In the lab, CuInO2 (R-3m) shows a volume of 13.60 Å³/atom (diffraction). 3R-copper indium oxide was studied in r2SCAN+rVV10, where its average volume per atom equals 14 Å³ per atom.
In experiments on La5Si3 (I4/mcm), the volume is 28.05 Å³/atom (diffraction). La₅Si₃ [I4/mcm, No. 140] was studied in PET-OMat (a learned potential that was trained on PBE), at its own relaxed structure and not DFT's, where its average volume per atom equals 28 Å³ per atom.
Experiment gives Hf2Cu (I4/mmm) a volume of 18.64 Å³/atom (diffraction). MoSi2-type Hf₂Cu [I4/mmm, No. 139] was studied in PBE+D3, where its average volume per atom equals 18 Å³ per atom.
Measurements on CsPbI3 (Pnma) find a volume of 44.39 Å³/atom (293 K, diffraction). yellow-phase cesium lead iodide was studied in revTPSS, where its average volume per atom equals 47 Å³ per atom.
Experiment gives Na3SbS4 (P-421c) a volume of 23.39 Å³/atom (diffraction). alpha-sodium thioantimonate was studied in SCAN, where its average volume per atom equals 23 Å³ per atom.
Experiment gives K2CuGa3Se6 (C2/c) a volume of 26.18 Å³/atom (293 K, diffraction). Within revPBE, K₂CuGa₃Se₆ [C2/c, No. 15] is found to have an average volume per atom of 29 Å³ per atom.
Experiment gives KNb3O8 (Cmcm) a volume of 14.91 Å³/atom (diffraction). Within HSEsol, KNb3O8 [Cmcm] is found to have an average volume per atom of 15 Å³ per atom.
Experimentally, AuSn (P63/mmc) has a volume of 22.35 Å³/atom (diffraction). δ-AuSn was studied in rVV10, where its average volume per atom equals 25 Å³ per atom.